Computed values

crystal  symmetry  system  theory  remark  result  measured
Be3Al  P-6m2  -  r2SCAN  doubtful: it relaxed to a cell whose proportions differ from the given one's by over 8%  density of states within about 0.2 eV of the Fermi energy 0.429 states/eV per atom; mean carrier speed at the Fermi energy 7.019 10⁵ m/s  -
N$_{2}$NbZr  P4/mmm, No. 123  (001) plane strained biaxially by -4.5%  PBEsol  -  density of states within about 0.2 eV of the Fermi energy 0.355 states/eV per atom; mean carrier speed at the Fermi energy 9.510 10⁵ m/s; E(ε) − E(0) 123.6 meV atom⁻¹; direction-averaged in-plane stress σ$_{ip}$ (positive for tension) -44.30 GPa  -
MoReS$_{2}$Se$_{2}$  Pm, No. 6  -  LDA  -  density of states within about 0.2 eV of the Fermi energy 0.449 states/eV per atom  -
Pt$_{6}$Si$_{2}$Ti  P-6, No. 174  (0001) plane strained biaxially by -1%  rSCAN  -  density of states within about 0.2 eV of the Fermi energy 0.206 states/eV per atom; E(ε) − E(0) 1.841 meV atom⁻¹; direction-averaged in-plane stress σ$_{ip}$ (positive for tension) -2.046 GPa  -
TiSSe  P-6m2  -  PBE+D3(BJ)  doubtful  density of states within about 0.2 eV of the Fermi energy 0.354 states/eV per atom  -
HfK$_{2}$MoO$_{6}$  P4/mmm, No. 123  -  PBEsol  -  density of states within about 0.2 eV of the Fermi energy 0.108 states/eV per atom  -
Pt$_{3}$Th  Pm-3m, No. 221  -  r2SCAN  -  density of states within about 0.2 eV of the Fermi energy 0.523 states/eV per atom; mean carrier speed at the Fermi energy 2.175 10⁵ m/s; Hill-averaged shear modulus G$_{H}$ 45.33 GPa; isotropic Young's modulus in the Voigt–Reuss–Hill (VRH) scheme 125.9 GPa; elastic stiffness constant C$_{11}$ 260.3 GPa; elastic stiffness constant C$_{12}$ 152.3 GPa  -
ordered NiS$_{0.5}$Se$_{0.5}$  P-6m2, No. 187  under 4.5 GPa  SCAN  -  density of states within about 0.2 eV of the Fermi energy 0.577 states/eV per atom; mean carrier speed at the Fermi energy 3.907 10⁵ m/s  -
AgAl  P-6m2  +1.6% biaxial strain in the (0001) plane, other dimensions held  PW91  -  density of states within about 0.2 eV of the Fermi energy 0.276 states/eV per atom; mean carrier speed at the Fermi energy 10.15 10⁵ m/s; E(ε) − E(0) 5.000 meV atom⁻¹; direction-averaged in-plane stress σ$_{ip}$ (positive for tension) 2.739 GPa  -
AgI$_{6}$K$_{2}$W  Fm-3m, No. 225  -  PBE  -  density of states within about 0.2 eV of the Fermi energy 1.079 states/eV per atom  -
N$_{3}$Nb$_{2}$Ti  I4/mmm, No. 139  -  PBE  -  density of states within about 0.2 eV of the Fermi energy 0.474 states/eV per atom  -
FeMn$_{3}$Zn$_{4}$  P4/mmm, No. 123  -  LAK  -  density of states within about 0.2 eV of the Fermi energy 0.501 states/eV per atom; DOS spin polarization near E$_{F}$ -40.83 %; highest spin magnetic moment among all atomic sites 3.617 μB  -
C$_{2}$InMgMn$_{6}$  Fm-3m, No. 225  FM  LDA  -  density of states within about 0.2 eV of the Fermi energy 1.002 states/eV per atom; DOS spin polarization near E$_{F}$ -38.16 %; highest spin magnetic moment among all atomic sites 1.357 μB  -
Ir$_{3}$LaSi$_{2}$  P6/mmm, No. 191  -  PBEsol  -  density of states within about 0.2 eV of the Fermi energy 0.249 states/eV per atom  -
Zr4TiN5  R-3m  -  SCAN  -  density of states within about 0.2 eV of the Fermi energy 0.335 states/eV per atom  -
lanthanum ferrite (LaFeO$_{3}$)  Pm-3m, No. 221  under 1.5 GPa  PBEsol  -  density of states within about 0.2 eV of the Fermi energy 0.481 states/eV per atom; DOS spin polarization near E$_{F}$ -64.96 %; highest spin magnetic moment among all atomic sites 2.379 μB  LaFeO3 (Pnma) at ambient pressure: ordered moment = 4.65 μB (for Fe, 43 K, neutron powder diffraction)